Within DFT (r2SCAN), K2ZrSiO5 (P63/mmc) is found to have a volume of 14.7 Å³/atom.
LiEuBi (Pnma) was studied in DFT (r2SCAN), where its volume equals 27.7 Å³/atom.
TlOH·H2O (Cmc21) was studied in optB86b-vdW, where its volume equals 11.6 Å³/atom.
Within DFT (r2SCAN), Na3AgTe2 (R-3c) is found to have a volume of 31.5 Å³/atom.
Within DFT (PBE), PbHg2Se2Cl2 (I212121) is found to have a volume of 35.0 Å³/atom.
Within DFT (r2SCAN), CaLaAg2 (Fm-3m) is found to have a volume of 26.3 Å³/atom.
CoNi3Ge3Sb (Pm) (without spin polarization) was studied in DFT (r2SCAN), where its volume equals 14.2 Å³/atom.
Within DFT (r2SCAN), Cs2CdPdF6 (I4/mmm) is found to have a volume of 18.6 Å³/atom.
Within hybrid DFT (HSE06), As2O5 (I213) is found to have a volume of 21.8 Å³/atom. Experimentally, As2O5 (P212121) has a volume of 12.07 Å³/atom (diffraction).
Within DFT (PBE), CsFeVO4 (I-4) is found to have a volume of 21.0 Å³/atom.
KZnSb (P63/mmc) was studied in DFT (PBE), where its volume equals 32.4 Å³/atom. In the lab, KZnSb (P63/mmc) shows a volume of 31.24 Å³/atom (diffraction).
Within DFT (PBE), Li5Cu2O4(O2)4 (P2/m) is found to have a volume of 10.5 Å³/atom.
Li2MnGe (F-43m) was studied in DFT (r2SCAN), where its volume equals 14.8 Å³/atom.
Mn2Ir (I4/mmm) was studied in DFT (r2SCAN), where its volume equals 14.1 Å³/atom.
Cu2B3S4 (P-3m1) was studied in DFT (PBE), where its volume equals 15.1 Å³/atom.
BeGeN2 (I-42d) was studied in DFT (r2SCAN), where its volume equals 9.2 Å³/atom.
Ba2SrI5Br (Pm) was studied in r2SCAN+rVV10, where its volume equals 39.0 Å³/atom.
Within DFT (r2SCAN), FeGaO3 (Cm) is found to have a volume of 10.8 Å³/atom.
Within DFT (r2SCAN), SrSeO4 (P21/c) is found to have a volume of 14.6 Å³/atom. Experimentally, it has a volume of 14.52 Å³/atom (diffraction).
Within DFT (r2SCAN), PdGeF8 (C2/c) is found to have a volume of 12.3 Å³/atom.
Within DFT (r2SCAN), TiOF (C2/m) is found to have a volume of 11.4 Å³/atom.
Within DFT (PBEsol), La4Ni3 (I-43d) is found to have a volume of 23.6 Å³/atom.
Within hybrid DFT (HSE06), LuAgF4 (P3) is found to have a volume of 12.8 Å³/atom.
Within DFT (PBE), CrPdP (Pnma) is found to have a volume of 14.1 Å³/atom.